Simulation summary

formula & space group & observed & theory & atomic volume [Å^3/atom] \\
\hline
potassium manganese telluride K₂MnTe₂ & Ibam, #72 & volume 36.25 Å³/atom (diffraction) & GGA-PBE & 36.7 \\
RhCuZn2 & Fm-3m & - & r²SCAN & 12.9 \\
KMoO₂(AsO₄) & P1̄, #2 & KMoO2(AsO4) (Pnma): volume 13.70 Å³/atom (293 K, diffraction) & r²SCAN+rVV10 & 14.0 \\
rubidium protactinium fluoride RbPaF₆ & Cmme, #67 & volume 17.73 Å³/atom (diffraction) & r²SCAN+rVV10 & 17.5 \\
Mg₂Cd₃Pb₄ intermetallic & Cmme, #67 & - & r²SCAN & 25.8 \\
Sc5Ni3C6 & Pmm2 & - & r²SCAN & 12.1 \\
LiGaSe2 & P41212 & LiGaSe2 (Pna21): volume 22.98 Å³/atom (diffraction) & r²SCAN+rVV10 & 23.9 \\
rhodium niobium sulfide RhNb₃S₆ & P6₃22, #182 & - & LDA & 16.4 \\
potassium aluminum niobium oxide K₂AlNbO₅ & P6̄m2, #187 & - & r²SCAN & 15.4 \\
thallium chromium sulfide TlCrS₂ & Cm, #8 & TlCrS2 (R3m): volume 19.80 Å³/atom (diffraction) & GGA-PBE & 22.3 \\
sodium cobalt zirconium fluoride NaCoZr₂F₁₁ & C2/m, #12 & volume 13.98 Å³/atom (293 K, diffraction) & r²SCAN+U & 14.3 \\
K2Cd(N3)4 & I-4 & - & r²SCAN & 17.7 \\
RhRuO4 & P21/c & - & r²SCAN & 10.4 \\
B₄O₅F₂ & Pna2₁, #33 & - & r²SCAN & 8.5 \\
Mg2VH6 & P42/mnm & - & r²SCAN & 9.5 \\
RbNa2BO3 & Pmmn & - & r²SCAN & 18.9 \\
zinc manganese oxide Zn₂Mn₃O₈ & R3̄m, #166 & - & r²SCAN & 10.3 \\
PrP₃O₉ & C222₁, #20 & volume 13.49 Å³/atom (diffraction) & r²SCAN0 & 13.6 \\
Rb2LiVS4 & Fddd & volume 27.53 Å³/atom (diffraction) & GGA-PBE & 29.3 \\
cesium mercury iodide CsHgI₃ & P2₁/c, #14 & - & r²SCAN+rVV10 & 44.0 \\
YMnPO & R3̄m, #166 & - & r²SCAN & 16.6 \\
calcium tin sulfide Ca₃SnS₄ & Pmn2₁, #31 & - & r²SCAN & 23.8 \\
W₃Se₂Br₁₂ & C2/m, #12 & - & r²SCAN+rVV10 & 31.3 \\
Cs2BiNbO6 & C2/m & - & r²SCAN & 18.8 \\
thallium lead tin fluoride Tl₂PbSnF₆ & P1, #1 & - & r²SCAN+rVV10 & 18.6 \\
rubidium gold sulfide RbAuS & P2₁/m, #11 & RbAuS (Cmcm): volume 29.63 Å³/atom (diffraction) & r²SCAN+rVV10 & 31.0 \\
GeH₄ & Immm, #71 & - & r²SCAN+D4 & 10.1 \\
cesium lutetium gold oxide CsLu₂AuO₄ & P6̄m2, #187 & - & HSE06 & 16.8 \\
lithium vanadium nitride LiVN₂ & R3m, #160 & - & r²SCAN & 8.8 \\
iron sulfide FeS & R3m, #160 & FeS (P-62c): volume 15.10 Å³/atom (diffraction) & r²SCAN+rVV10 & 16.2 \\
1H-CaAlSi & - & - & r²SCAN & 22.3 \\
Fe₇O₉F₃ & P1, #1 & - & r²SCAN+U & 10.8 \\